First-principles data

- NiGe (P2_13): PET-OMAD-S (machine-learned potential) volume per atom 12.6 A^3/atom [experimental value: NiGe (Pnma): volume 13.40 Å³/atom (diffraction)]
- MoVS2Se2 (P3m1), 1 GPa: BEEF-vdW volume per atom 19.5 A^3/atom
- LiHS (Ama2): r2SCAN meta-GGA volume per atom 15.7 A^3/atom [experimental value: volume 15.90 Å³/atom (diffraction)]
- V3PtN (Pm-3m): HSE06 hybrid DFT volume per atom 11.7 A^3/atom
- TiNiCuAl (F-43m), under biaxial strain of -0.5% in the (001) plane: SCAN+rVV10 volume per atom 12.6 A^3/atom
- CuPS (Pmn2_1): r2SCAN meta-GGA volume per atom 16.1 A^3/atom
- MnRhPtAl (F-43m): r2SCAN-L volume per atom 14.2 A^3/atom
- 1T-HfS2, 2 GPa: rev-vdW-DF2 volume per atom 20.9 A^3/atom
- CaInN (P4/nmm): PET-OMAD-S (machine-learned potential) volume per atom 17.9 A^3/atom
- L12 Pd3Ag: optB88-vdW volume per atom 15.8 A^3/atom
- Sc6O (P-31m): HSE06 hybrid DFT volume per atom 21.1 A^3/atom
- LaZnSi (P63/mmc): optB86b-vdW volume per atom 22.2 A^3/atom
- cubic double perovskite Ba2ScTaO6: OFR2 volume per atom 13.8 A^3/atom
- Cs2Na3LiF6 (C2): r2SCAN meta-GGA volume per atom 16.3 A^3/atom
- Al2B4As3P3 (Cm): HSE06 hybrid DFT volume per atom 15.4 A^3/atom
- TaRuCoPt (P2/m): PET-OMat-S (machine-learned potential) volume per atom 14.2 A^3/atom